Calculated properties

rSCAN run on triclinic La9Pd4Pt2 [P1] finished: N(E) within ~0.4 eV of EF = 0.970 states/eV per atom
PBE run on tetrataenite (FeNi) finished: N(E) within ~0.4 eV of EF = 0.773 states/eV per atom, spin polarization near EF = -25.27 %, largest atomic spin magnetic moment = 2.563 Bohr magnetons [measured: FeNi (alloy, Fm-3m): ordered moment = 2.6 μB (for Fe, neutron diffuse scattering)]
r2SCAN run on Si3CGe2 [P3m1], Sb substituting for Ge (site 1 of 2), 1 in 8 finished: N(E) within ~0.4 eV of EF = 0.149 states/eV per atom
r²SCAN+D3(BJ) run on monoclinic HfTaSe3Te [Pm], neutral Se-site vacancy (site 5 of 6), simulation box of 24 atoms finished: N(E) within ~0.4 eV of EF = 0.352 states/eV per atom
PBEsol run on orthorhombic Sc2Pt [Pnma], (001) facet, film thickness 8.3 Å finished: N(E) within ~0.4 eV of EF = 1.069 states/eV per atom
RPBE run on Si4C3Ge [Amm2], B substituting for C (site 1 of 2), 16.7% B finished: N(E) within ~0.4 eV of EF = 0.100 states/eV per atom
PBEsol run on ω-WB2, neutral B-site vacancy (site 2 of 3), simulation box of 48 atoms finished: N(E) within ~0.4 eV of EF = 0.276 states/eV per atom
LDA run on rhombohedral CdSnP2 [R3m] finished: N(E) within ~0.4 eV of EF = 0.168 states/eV per atom